DFT results

[HSE06] K2Cu (P6/mmm, No. 191) (remark: without LO-TO splitting): highest phonon wavenumber at q = 0 (without LO–TO splitting) = 120 cm⁻¹
[HSE06] Cr3Au (Cmmm, No. 65) (remark: not the ground state; doubtful; without LO-TO splitting): highest phonon wavenumber at q = 0 (without LO–TO splitting) = 300 cm⁻¹
[PBEsol] MgLa2SiO6 (R-3, No. 148) (remark: without LO-TO splitting): highest phonon wavenumber at q = 0 (without LO–TO splitting) = 759 cm⁻¹
[PET-OMat-S (machine-learned potential)] Nb6Pd7 (R-3m, No. 166) (remark: without LO-TO splitting): highest phonon wavenumber at q = 0 (without LO–TO splitting) = 306 cm⁻¹
[r2SCAN+D3(BJ)] tetragonal CHN, at p = 1.5 GPa (remark: without LO-TO splitting): highest phonon wavenumber at q = 0 (without LO–TO splitting) = 3192 cm⁻¹
[MACE-MPA-0 (machine-learned potential)] Cu6S3Se2Te (R3m, No. 160) (remark: without LO-TO splitting): highest phonon wavenumber at q = 0 (without LO–TO splitting) = 317 cm⁻¹
[PBEsol] CoPd2 (C2/m, No. 12), moments aligned ferromagnetically (remark: without LO-TO splitting): highest phonon wavenumber at q = 0 (without LO–TO splitting) = 265 cm⁻¹
[PET-OMat-S (machine-learned potential)] Sc4CPb2 (I4/mmm, No. 139) (remark: without LO-TO splitting): highest phonon wavenumber at q = 0 (without LO–TO splitting) = 526 cm⁻¹
[optB88-vdW] half-Heusler YNiBi (F-43m), +2% biaxial strain in the (001) plane, other dimensions held (remark: without LO-TO splitting): highest phonon wavenumber at q = 0 (without LO–TO splitting) = 168 cm⁻¹
[PBEsol] TaNb2WC4 (R3m, No. 160) (remark: without LO-TO splitting): highest phonon wavenumber at q = 0 (without LO–TO splitting) = 679 cm⁻¹
[HSE06] LaAgAuGa2 (P4/nmm) (remark: without LO-TO splitting): highest phonon wavenumber at q = 0 (without LO–TO splitting) = 204 cm⁻¹
[SevenNet-0 (machine-learned potential)] RuCrSb2 (Pmc21, No. 26) (remark: without LO-TO splitting): highest phonon wavenumber at q = 0 (without LO–TO splitting) = 192 cm⁻¹
[r2SCAN+rVV10] carbon dioxide (CO2) (Cmce, No. 64), at p = 1 GPa (remark: without LO-TO splitting): highest phonon wavenumber at q = 0 (without LO–TO splitting) = 2392 cm⁻¹ [observed: CO2 (alpha-CO2 (cubic), Pa-3): highest zone-centre phonon 2344 cm⁻¹ (film, 65 K, infrared transmission spectroscopy)]
[HSE06] Rh2ZnNiBi8 (I4/mmm, No. 139) (remark: without LO-TO splitting): highest phonon wavenumber at q = 0 (without LO–TO splitting) = 132 cm⁻¹
[EAM (force field)] Ni4Cu3 (I4/mmm, No. 139) (remark: without LO-TO splitting): highest phonon wavenumber at q = 0 (without LO–TO splitting) = 276 cm⁻¹
[PBEsol] FeRh2Zn (P4/mmm, No. 123) (remark: without LO-TO splitting): highest phonon wavenumber at q = 0 (without LO–TO splitting) = 260 cm⁻¹
[EAM (force field)] W3Mo4 (Fmm2, No. 42) (remark: without LO-TO splitting): highest phonon wavenumber at q = 0 (without LO–TO splitting) = 275 cm⁻¹
[SevenNet-0 (machine-learned potential)] BeNa2GeO4 (I-4, No. 82) (remark: without LO-TO splitting): highest phonon wavenumber at q = 0 (without LO–TO splitting) = 759 cm⁻¹
[PET-OMat-S (machine-learned potential)] Hf2FeCo6 (C2/m) (remark: without LO-TO splitting): highest phonon wavenumber at q = 0 (without LO–TO splitting) = 351 cm⁻¹
[PBEsol] Mg3Pt2Sn2 (R-3m, No. 166) (remark: without LO-TO splitting): highest phonon wavenumber at q = 0 (without LO–TO splitting) = 311 cm⁻¹
[rVV10] SiSb4Se7 (P-3m1, No. 164) (remark: without LO-TO splitting): highest phonon wavenumber at q = 0 (without LO–TO splitting) = 235 cm⁻¹
[PBEsol] FrKGaAgCl6 (F-43m, No. 216) (remark: without LO-TO splitting): highest phonon wavenumber at q = 0 (without LO–TO splitting) = 281 cm⁻¹
[PBEsol] TiPtSi2 (Pmmm, No. 47) (remark: without LO-TO splitting): highest phonon wavenumber at q = 0 (without LO–TO splitting) = 367 cm⁻¹
[PET-OMAD-S (machine-learned potential)] Cu2Sc4AsPSe4 (C222, No. 21) (remark: without LO-TO splitting): highest phonon wavenumber at q = 0 (without LO–TO splitting) = 338 cm⁻¹